Computed values

MnRu₅Si₄ in #123
functional: r²SCAN+SOC
remark: not the ground state
net magnetic moment μ: 0.38 μB per atom

Pd₆AuCu in #123, -1.2% [001] uniaxial strain
functional: MACE-MPA-0 (machine-learned potential)
strain energy per atom: 0.497 meV/atom
uniaxial stress (+ tensile, − compressive): -0.838 GPa

SrLa2HfO6 in R-3
functional: PBEsol
electron effective mass: 0.54 m0

Mg₅BeSSe₅ in #146
functional: PBEsol
E_form: -1.17 eV atom⁻¹

bismuth oxyfluoride in #166, sheared by +3% between the [1-100] and [0001] axes
functional: PBEsol+D3
remark: doubtful
electron effective mass: 0.56 m0

Cd₇ZnSeTe₇ in #160, (0001) in-plane biaxial strain of -2%
functional: SG4
calculated direct band gap: 0.356 eV

ScPt₆Ag in #123
functional: HSE06
calculated band gap: 0.00 eV

indium arsenate in #14
functional: PBEsol
calculated band gap: 0.54 eV

YPdCd in #189
functional: r2SCAN
ρ_calc: 7.881 g/cm³
⟨d_NN⟩: 2.872 angstrom
lattice parameter a: 7.644 angstrom
lattice parameter c: 3.844 angstrom
average distance from the Cd site to its 4 nearest neighbors: 2.817 angstrom
measured: a = 7.56 Å (Guinier powder X-ray diffraction)

HfZrTi2Cu4Si8 in I4mm
functional: CHGNet 0.3.0 (machine-learned potential)
volume: 14.6 Å3/atom

Pt₅Sn₂ in #123
functional: SG4
volume: 17.3 Å3/atom

Ca2MgRh2 in Immm
functional: PET-OMat-S (machine-learned potential)
remark: without LO-TO splitting
highest optical phonon frequency at Γ: 296 cm^-1

NbMo₂Se₄Te₂ in #187, +1.6% [11-20] uniaxial strain
functional: r²SCAN+D3(BJ)
remark: doubtful
net magnetic moment μ: 0.08 μB per atom

V₃HgN₂ in #194
functional: HSE06
density of electronic states g(E) within roughly 0.4 eV on either side of the Fermi level: 0.452 states/eV per atom

IrAl₇ in #225
functional: r2SCAN
ρ_calc: 5.289 g/cm³
⟨d_NN⟩: 2.765 angstrom
lattice parameter a: 7.822 angstrom
average distance from the Al site to its 12 nearest neighbors: 2.765 angstrom

C₂₅H₂₀BrNO₃ in #1
functional: rVV10
volume: 10.1 Å3/atom
measured: volume = 10.47 Å³/atom (123 K, diffraction)

NiAuCuIn in P42/mmc
functional: PBEsol
calculated band gap: 0.00 eV

Na₂CoSnSe₄ in #82
functional: r2SCAN
net magnetic moment μ: 0.00 μB per atom

TmCsTe₂ in #166
functional: MACE-MPA-0 (machine-learned potential)
incompressibility: 25 GPa

BaAlInPo4 in P422
functional: PBEsol
E_form: -0.58 eV atom⁻¹

NiCo₂HfO₆ in #146
functional: PBEsol
remark: doubtful
hole conductivity effective mass (directional harmonic mean): 3.382 m0

ZrNb₂C₂ in #71
functional: HSE06
volume: 13.9 Å3/atom

TaRu₅Al₄ in #123
functional: PET-OMAD-S (machine-learned potential)
E_form: -0.64 eV atom⁻¹

InSnSb in #107, with the lattice vectors of InSnBi
functional: LDA
density of electronic states g(E) within roughly 0.2 eV on either side of the Fermi level: 0.551 states/eV per atom